First-principles data

trititanium aluminide (Ti$_3$Al) (space group Pmmn), (100) facet, 9.2 Å thick film by DFT-PBEsol -> work function 4.48 eV
Mg2GaAl2 (space group P2/m), (001) surface, 13.8 Å film by rMS-RPBEl -> density of states within about 0.2 eV of the Fermi level 0.511 states/eV per atom
Ge$_2$La$_3$RhZn$_3$ (space group P-62m) by PBEsol+DMFT -> largest lasting moment of a d shell in the paramagnet 0.000 μB, largest instantaneous moment of a d shell 1.139 μB, mass enhancement of the quasiparticles 1.010
Cu$_2$HfS$_3$ (space group P2$_1$/m) by DFT-HSE06 -> calculated band gap 1.43 eV
WMoS2Te2 (space group P-3m1), neutral Te interstitial, 48-atom cell, from the pure elements by MS1 (remark: doubtful: it includes the strain energy of another functional's geometry) -> defect formation energy 2.84 eV
Ba$_8$Pd$_2$Pt$_3$ (space group C2/m), neutral Pd antisite on the Pt site (site 2 of 2), 26 atoms per supercell, pure elements as reference by DFT-HSE06 (remark: doubtful: it includes the strain energy of another functional's geometry) -> defect formation energy 0.52 eV
silver thiophosphate (Ag$_3$PS$_4$) (space group Pmn2$_1$), P-site Rh, 1 of 4 replaced by DFT (LDA) -> calculated widest gap near the Fermi level 0.411 eV, calculated gap between filled and empty levels 0.411 eV; vs experimental value: undoped Ag3PS4 (Pmn21): band gap 2.43 eV (powder, diffuse reflectance)
Pb$_3$TeZr$_5$ (space group P6$_3$/mcm), Zr-site Hf (8-fold site), 1 of 20 replaced by r2SCAN+SOC (remark: doubtful: it includes the strain energy of another functional's geometry) -> substitution energy 0.47 eV
Ag$_{15}$Au$_6$Ni$_2$Zn$_{10}$ (space group C2/m), mid pair by r2SCAN+rVV10 (remark: doubtful: it includes the strain energy of another functional's geometry) -> interaction energy of the pair (negative for attraction) 0.050 eV
BaBi$_2$CaZn (space group Cmc2$_1$) by PET-OMat-S (machine-learned potential) -> bulk modulus 31 GPa
CuSeY$_2$ (space group Cmcm) by DFT-r2SCAN -> density of states within about 0.2 eV of the Fermi level 0.570 states/eV per atom
ordered Sn$_{0.25}$Ge$_{0.75}$S$_{0.5}$Se$_{0.5}$ (space group R3m) by HISS -> calculated widest gap near the Fermi level 0.352 eV, calculated gap between filled and empty levels 0.352 eV
Al$_2$As$_4$Ba$_2$Mg(010) slab (space group C2/m), 6.1 Å thick film by SCAN+rVV10 (remark: doubtful: the cell's symmetry or starting geometry may have kept it from a lower structure) -> work function 3.37 eV
Cd2ZnSSe2 (space group Cmc21), Cu substituting for Zn, 1 in 6 by r2SCAN+D3(BJ) -> net spin moment of the cell 1 μB, largest spin moment on one atom 0.340 μB
chalcopyrite copper aluminum ditelluride, Cu-site P, 1 of 8 replaced by DFT-PBEsol -> substitution energy 2.26 eV
Hg$_2$SeTe$_5$Zn$_4$ (space group P3m1), Zn-site Sb (site 1 of 4), 1 of 12 replaced by DFT-PBEsol (remark: doubtful) -> substitution energy 2.24 eV
D022 niobium trialuminide by DFT-HSE06 -> density of states within about 0.4 eV of the Fermi level 0.107 states/eV per atom
Cd$_2$MgSe$_2$Te(11-20) slab (space group P3m1), 6.6 Å thick film by WC -> ionization energy 5.63 eV
CdN$_3$TaZn (space group C2/m) by DFT-PBEsol -> energy of formation -0.28 eV/atom
Cu$_4$Sc$_3$Sn$_2$ (space group P31m), neutral Cu vacancy (6-fold site), 27 atoms per supercell, pure elements as reference by DFT-r2SCAN -> defect formation energy 1.49 eV
SrCa2Zn2 (space group Cmmm), (100) surface, 8.8 Å film by DFT-HSE06 -> calculated band gap 0.00 eV
AlN$_5$Sc$_2$Y$_2$(100) slab (space group C2/m), 18.8 Å thick film by r2SCAN+SOC (remark: doubtful: the gap is so narrow that the bands may be crossed or inverted) -> calculated band gap 0.07 eV
GeSi$_2$ (space group Pmna), neutral Si vacancy (next to 1 Ge and 3 Si), supercell of 24 atoms, under silicon-rich conditions by TPSS (remark: doubtful: it includes the strain energy of another functional's geometry) -> defect formation energy 2.30 eV
CdSn$_4$Te$_5$ (space group I4) by DFT-r2SCAN -> volume 31.4 Å³/atom